Simulation summary

## Li2NaSb (F-43m)
DFT-HSE06 results
calculated E_gap: 1.21 eV

## BiPb3Ni4Zr4 (P-43m)
r2SCAN with the coupling to phonons results
γ (r2SCAN): 9.23 mJ/(mol K²)

## CsBH4 (P42/nmc)
DFT-HSE06 results
calculated E_gap: 6.90 eV

## Pb2LaBa2Li (P-4m2)
DFT-r2SCAN results
E_f: -0.71 eV/atom

## TaO2(ClO2) (Pc)
r2SCAN, of the electrons alone, at long wavelengths results
birefringence Δn: 0.062
optical refractive index: 2.037

## Hg2GeSe2S2 (C2)
DFT-HSE06 results
calculated E_gap: 1.44 eV

## L12 Al3Sc
PBEsol, Reuss's bound at 300 K results
Reuss lower bound on the bulk modulus at room temperature from GGA-PBEsol: 87 GPa
expt.: bulk modulus 91.5 GPa (L12 ordered cubic, 298 K)

## AgGa2SbTe2 (Cmc21)
HSE06 with spin-orbit coupling results
Rashba spin-orbit coupling parameter at the bottom of the conduction band in HSE06: 0.12 eV Å
HSE06 single-axis weight of the spin polarisation at the bottom of the conduction band: 99 %
overall uniaxial spin fraction at the conduction band minimum in HSE06: 99 %
valley splitting Δ_v of the valence band edge at the HSE06 level: 0.000 meV
HSE06 lowest direct band gap minus fundamental band gap, both including spin–orbit coupling: 0.00 eV

## ZnPt7 (Fm-3m)
anisotropic Eliashberg theory in r2SCAN results
T_c (anisotropic Eliashberg, r2SCAN): 0.9 K

## BaSi2O5 (Pnma)
DFT-r2SCAN results
crystallographic density D_x: 3.76 g/cm^3
ΔE vs. competing phases: -8 meV/atom
cohesive energy per atom: 6.37 eV/atom
expt.: density 3.7 g/cm³ (orthorhombic, 298 K)

## GaLuLi2 (Fm-3m), element: Lu
a learned potential, harmonic, on a structure that the potential relaxed and DFT didn't results
wavenumber of the lowest-lying q = 0 optical phonon computed with an ML potential (negative for an unstable mode): 112 cm-1
ML-potential frequency of the top Gamma-point phonon excluding the LO shift: 387 cm-1
phonon ω_min over cell-doubling q (ML potential, < 0 if imaginary): 35 cm-1
frequency of the most unstable phonon mode with a machine-learned interatomic potential (negative, or 0 if all modes are stable): 0 cm-1
phonon ω_max (MLIP): 404 cm-1
average phonon frequency from a machine-learning interatomic potential: 239 cm-1

## CaHfO3 (Ima2)
r2SCAN with spin-orbit coupling results
Rashba parameter at the VBM (r2SCAN): 0.19 eV Å
r2SCAN VBM valley splitting: 0.000 meV

## PbZn5La2 (Cmcm)
DFT-r2SCAN results
crystallographic density D_x: 7.68 g/cm^3
ΔE vs. competing phases: 8 meV/atom
cohesive energy per atom: 2.73 eV/atom
density of states at the Fermi energy: 0.46 per eV per atom

## antifluorite Na2S
r2SCAN+rVV10 results
crystallographic density D_x: 1.90 g/cm^3
ΔE vs. competing phases: -598 meV/atom
cohesive energy per atom: 3.05 eV/atom
expt.: density 1.856 g/cm³ (cubic, 287 K), cohesive energy 2.94 eV per atom (heats of formation)

## CaIBr (Pnma)
r2SCAN+rVV10 results
calculated E_gap: 4.41 eV

## K2MgC2O6 (R-3m)
r2SCAN, of the electrons alone, at long wavelengths results
optical refractive index: 1.573
birefringence Δn: 0.152